DFT results

With MACE-MPA-0 (machine-learned potential), we obtain for In$_{2}$S$_{4}$Sc in #74 an isotropic shear modulus μ (Hill approximation) of 15.56 GPa, a polycrystalline Young's modulus (Hill) of 42.11 GPa, a Poisson's ratio from the Hill-averaged bulk and shear moduli of 0.353, a longitudinal sound velocity v$_{l}$ (polycrystalline) of 4.117 km s⁻¹, a shear sound speed (polycrystalline) of 1.963 km s⁻¹ and a Debye characteristic temperature from elastic data of 229.0 K.
Calculations on BiInO$_{3}$ in #62 with SevenNet-l3i5 (machine-learned potential) yield an isotropic shear modulus μ (Hill approximation) of 48.13 GPa, a polycrystalline Young's modulus (Hill) of 128.4 GPa, a Poisson's ratio from the Hill-averaged bulk and shear moduli of 0.334, a longitudinal sound velocity v$_{l}$ (polycrystalline) of 4.716 km s⁻¹, a shear sound speed (polycrystalline) of 2.352 km s⁻¹ and a Debye characteristic temperature from elastic data of 324.5 K.
With GGA-PBEsol, we obtain for FLuO in #166 an isotropic shear modulus μ (Hill approximation) of 68.62 GPa, a polycrystalline Young's modulus (Hill) of 179.3 GPa, a stiffness matrix element C11 of 254.0 GPa, a stiffness matrix element C12 of 114.5 GPa and a stiffness matrix element C13 of 110.6 GPa.
With GGA-PBEsol, we obtain for GeW in #129 (remark: doubtful: differences from other cells or methods may come from unequal k-meshes, smearings or other settings) an isotropic shear modulus μ (Hill approximation) of 149.2 GPa, a polycrystalline Young's modulus (Hill) of 364.9 GPa, a stiffness matrix element C11 of 350.3 GPa, a stiffness matrix element C12 of 179.1 GPa, a stiffness matrix element C13 of 144.1 GPa and a stiffness matrix element C33 of 339.8 GPa.
When HfIrSi (Pnma) is measured, the Debye temperature is 325 K (polycrystal, calorimetric, T³ term of the normal-state heat capacity below 5 K). With MACE-MPA-0 (machine-learned potential), we obtain for HfIrSi in Pnma an isotropic shear modulus μ (Hill approximation) of 95.73 GPa, a polycrystalline Young's modulus (Hill) of 250.3 GPa, a Poisson's ratio from the Hill-averaged bulk and shear moduli of 0.307, a longitudinal sound velocity v$_{l}$ (polycrystalline) of 4.986 km s⁻¹, a shear sound speed (polycrystalline) of 2.629 km s⁻¹ and a Debye characteristic temperature from elastic data of 347.8 K.
With BEEF-vdW, we obtain for La$_{2}$Ni$_{2}$O$_{7}$ in #227 an isotropic shear modulus μ (Hill approximation) of 66.11 GPa, a polycrystalline Young's modulus (Hill) of 172.6 GPa, a stiffness matrix element C11 of 217.3 GPa, a stiffness matrix element C12 of 113.3 GPa and a stiffness matrix element C44 of 77.62 GPa.
Calculations on C$_{6}$H$_{5}$ClN$_{2}$ in #2 with r2SCAN+D3(BJ) yield an isotropic shear modulus μ (Hill approximation) of 4.40 GPa, a polycrystalline Young's modulus (Hill) of 11.91 GPa and a Poisson's ratio from the Hill-averaged bulk and shear moduli of 0.354.
Calculations on F$_{6}$FeRb in #166 (same cell size and shape as RbRuF$_{6}$) with GGA-PBEsol yield an isotropic shear modulus μ (Hill approximation) of 4.42 GPa, a polycrystalline Young's modulus (Hill) of 11.52 GPa, a stiffness matrix element C11 of 16.80 GPa, a stiffness matrix element C12 of 7.10 GPa, a stiffness matrix element C13 of 4.48 GPa and a stiffness matrix element C33 of 21.79 GPa.
Calculations on Cu$_{6}$Ni in #12 with MACE-MPA-0 (machine-learned potential) yield an isotropic shear modulus μ (Hill approximation) of 51.55 GPa, a polycrystalline Young's modulus (Hill) of 137.5 GPa, a Poisson's ratio from the Hill-averaged bulk and shear moduli of 0.334, a longitudinal sound velocity v$_{l}$ (polycrystalline) of 4.844 km s⁻¹, a shear sound speed (polycrystalline) of 2.419 km s⁻¹ and a Debye characteristic temperature from elastic data of 354.4 K.
Calculations on Cl$_{3}$CuSn in #6 with GGA-PBEsol yield an isotropic shear modulus μ (Hill approximation) of 7.17 GPa, a polycrystalline Young's modulus (Hill) of 18.33 GPa, a Poisson's ratio from the Hill-averaged bulk and shear moduli of 0.279, a longitudinal sound velocity v$_{l}$ (polycrystalline) of 2.546 km s⁻¹ and a shear sound speed (polycrystalline) of 1.410 km s⁻¹.
With GFN1-xTB (tight binding), we obtain for GaAl5P4As2 in Cm an isotropic shear modulus μ (Hill approximation) of 35.17 GPa, a polycrystalline Young's modulus (Hill) of 90.01 GPa, a Poisson's ratio from the Hill-averaged bulk and shear moduli of 0.280, an estimated Vickers hardness (empirical correlation) of 5.310 GPa, a longitudinal sound velocity v$_{l}$ (polycrystalline) of 6.132 km s⁻¹ and a shear sound speed (polycrystalline) of 3.391 km s⁻¹.
Calculations on ordered In$_{0.875}$Ga$_{0.125}$P$_{0.625}$As$_{0.375}$ in #156 with PET-OMat-S+D3(BJ) (machine-learned potential) yield an isotropic shear modulus μ (Hill approximation) of 29.26 GPa, a polycrystalline Young's modulus (Hill) of 75.74 GPa, a stiffness matrix element C11 of 102.4 GPa, a stiffness matrix element C12 of 46.26 GPa, a stiffness matrix element C13 of 32.90 GPa and a stiffness matrix element C33 of 124.2 GPa.
Calculations on LiS$_{2}$Tm in #166 with PET-OMat-S (machine-learned potential) yield an isotropic shear modulus μ (Hill approximation) of 29.29 GPa, a polycrystalline Young's modulus (Hill) of 73.50 GPa, a stiffness matrix element C11 of 118.7 GPa, a stiffness matrix element C12 of 32.03 GPa, a stiffness matrix element C13 of 21.65 GPa and a stiffness matrix element C33 of 75.20 GPa.
With MACE-MPA-0 (machine-learned potential), we obtain for PtAgRu6 in P2/m an isotropic shear modulus μ (Hill approximation) of 134.9 GPa, a polycrystalline Young's modulus (Hill) of 342.9 GPa, a Poisson's ratio from the Hill-averaged bulk and shear moduli of 0.271, a longitudinal sound velocity v$_{l}$ (polycrystalline) of 5.737 km s⁻¹, a shear sound speed (polycrystalline) of 3.218 km s⁻¹ and a Debye characteristic temperature from elastic data of 437.4 K.
With PET-OMat-S (machine-learned potential), we obtain for Rh$_{2}$RuTi$_{3}$ in #123 an isotropic shear modulus μ (Hill approximation) of 37.55 GPa, a polycrystalline Young's modulus (Hill) of 105.6 GPa, a stiffness matrix element C11 of 206.8 GPa, a stiffness matrix element C12 of 187.2 GPa, a stiffness matrix element C13 of 161.2 GPa and a stiffness matrix element C33 of 244.0 GPa.
Calculations on C$_{4}$F$_{4}$S$_{3}$ in #2 with rVV10 yield an isotropic shear modulus μ (Hill approximation) of 4.22 GPa, a polycrystalline Young's modulus (Hill) of 11.33 GPa and a Poisson's ratio from the Hill-averaged bulk and shear moduli of 0.342.